[RPBE] HfZrTi2O8 in Pm, +1% uniaxial strain along [001]: mean electron effective mass = 1.03 electron masses
[PET-OMat-S (machine-learned potential)] Mn2SeTe in Cm, #8 (remark: doubtful): bulk modulus = 36 GPa
[HSE06+D3(BJ)-ATM] Cd4S3Se in Pm, #6: calculated smallest direct gap = 1.833 eV
[DFT (PBEsol)] Y2Pt2AsSb in R3m, #160: formation energy = -1.2 eV per atom
[DFT (PBE)] Cu2CdMnCl6 in R3, #146 (remark: doubtful): hole mass (harmonic mean over directions) = 1.666 m_e
[HSE06@PBE] MgZn3O4 in P3m1, #156, +2% biaxial strain in the (0001) plane: calculated band gap = 3.0 eV [experiment: MgZn3O4 (alloy, P63mc): band gap = 3.83 eV (film, optical absorption)]
[DFT (PBE)] SmNi3Si2 in P6/mmm: lattice constant a = 5.224 Å, lattice constant c = 3.637 Å
[HSE06@PBE] Cd2SSe in R3m, #160, +1.5% biaxial strain in the (0001) plane: calculated band gap = 1.5 eV